Calculated properties

Task: estimate the r2SCAN+rVV10 result for K$_2$TiTeO$_6$ (P$\bar{3}$1c).
Answer: modulus of rigidity (G) 37 GPa and Young's modulus of elasticity 95 GPa

Task: estimate the r2SCAN+rVV10 result for the zirconium nitride Zr$_{15}$N$_{16}$ (P$\bar{1}$).
Answer: V/N 12.3 Å3/atom

Task: estimate the r²SCAN result for Tb$_2$SiO$_4$Se (Pbcm) (remark: 4f moments left out).
Answer: net magnetic moment μ 0.00 μB per atom

Task: estimate the r²SCAN result for the lutetium magnesium copper arsenide LuMgCuAs$_2$ (P3m1).
Answer: ΔH$_f$ -0.92 eV/atom

Task: estimate the r2SCAN+U result for the barium ruthenium vanadium oxide Ba$_{24}$RuV$_7$O$_{40}$ (I$\bar{4}$m2) (remark: the magnetic order is undecided).
Answer: maximum atomic magnetic moment μ$_{max}$ 0.72 μ_B, volume magnetization μ$_{0M}$ 0.06 T and energy change from FM to the most stable non-FM ordering 0.0 meV per magnetic atom

In experiments on KI (Fm-3m), the band gap is 6.2 eV (B1 (NaCl-type)).
Task: estimate the HSE06 result for potassium iodide (Fm$\bar{3}$m).
Answer: calculated band gap E$_g$ 4.94 eV

Task: estimate the r²SCAN result for interstitial H in Zr4CuSi (P4/mcc).
Answer: binding energy of an extra hydrogen atom to the host lattice 0.89 eV, volume change on inserting one H atom 2.7 Å3 and total magnetic moment of the cell with one extra H atom relative to the pristine cell -0.27 μ_B

Task: estimate the r2SCAN+rVV10 result for the lanthanum magnesium palladium antimonide La$_{16}$MgPd$_{15}$Sb$_{32}$ (I$\bar{4}$2m).
Answer: net magnetic moment μ 0.00 μB per atom

Q: What does r²SCAN give for the magnesium palladium silicide MgPd$_6$Si$_4$ (P$\bar{6}$m2)?
A: The bulk modulus B$_0$ is 165 GPa.

Task: estimate the r²SCAN result for the (01$\bar{1}$2) face of calcium hexafluoroplatinate (R$\bar{3}$).
Answer: E$_{surf}$ 0.38 J/m²

Q: What does r²SCAN give for the (123) face of Mg$_3$Zn$_{11}$ intermetallic (Immm) (remark: on (123), C next to Mg and Zn, H to Zn)?
A: The r2SCAN dissociative adsorption energy of CH$_4$ (adjacent fragments) is 0.76 eV.

Q: What does r²SCAN give for the (10$\bar{1}$6) face of zirconium nitride Zr$_3$N (P6$_3$/mmc)?
A: The E$_{surf}$ is 1.88 J/m².

Q: What does r²SCAN give for PuIn$_5$ intermetallic (Cmmm)?
A: The modulus of rigidity (G) is 17 GPa and the Young's modulus of elasticity is 46 GPa.

Measurements on WC (P-6m2) find a bulk modulus of 411.8 GPa (powder, synchrotron XRD in a diamond anvil cell to 50 GPa).
Q: What does r²SCAN give for hexagonal tungsten carbide (P$\bar{6}$m2)?
A: The bulk modulus B$_0$ is 404 GPa.

Task: estimate the r²SCAN result for a C interstitial (C$_{\mathrm{i}}$) in Nb$_3$SiC (Cmcm).
Answer: binding energy of an extra carbon atom to the host lattice -1.78 eV, volume change on inserting one C atom 7.2 Å3 and total magnetic moment of the cell with one extra C atom relative to the pristine cell 0.00 μ_B

Task: estimate the r2SCAN+rVV10 result for BiSb$_3$Te$_6$ (R3m).
Answer: V/N 33.4 Å3/atom

Q: What does r2SCAN, averaged at 300 K, over all directions give for the thallium protactinium oxide TlPaO$_3$ (Pm$\bar{3}$m)?
A: The average hole effective mass is 0.70 m₀.

Task: estimate the HSE06, as a correction to r2SCAN+rVV10 result for the (001) face of arsenic trisulfide (P$\bar{1}$).
Answer: HSE06 ionization potential of the most stable surface 5.84 eV and E$_{vac}$ − E$_C$ (HSE06) 3.35 eV

Task: estimate the r²SCAN result for a neutral O monovacancy (V$_{\mathrm{O}}$) in barium ruthenium oxide BaRu$_3$O$_9$ (P2$_1$/m).
Answer: change in net magnetic moment per vacancy 0.00 μ_B

Task: estimate the r2SCAN+rVV10 result for the lead tin telluride Pb$_7$SnTe$_8$ (Fm$\bar{3}$m).
Answer: net magnetic moment μ 0.00 μB per atom

Q: What does r²SCAN give for InSn$_7$ intermetallic (P$\bar{4}$3m)?
A: The ΔH$_f$ is 0.03 eV/atom.

Task: estimate the r²SCAN result for the (11$\bar{1}$) face of Mg$_{16}$Sn$_8$Ge$_8$P$_{31}$N (P1).
Answer: E$_{surf}$ 0.80 J/m²

Q: What does r²SCAN give for ZnSiSbP (I2$_1$2$_1$2$_1$)?
A: The ΔH$_f$ is -0.14 eV/atom.

Task: estimate the HSE06 result for the mercury cadmium zinc telluride Hg$_2$Cd$_2$ZnTe$_5$ (C2).
Answer: calculated band gap E$_g$ 0.94 eV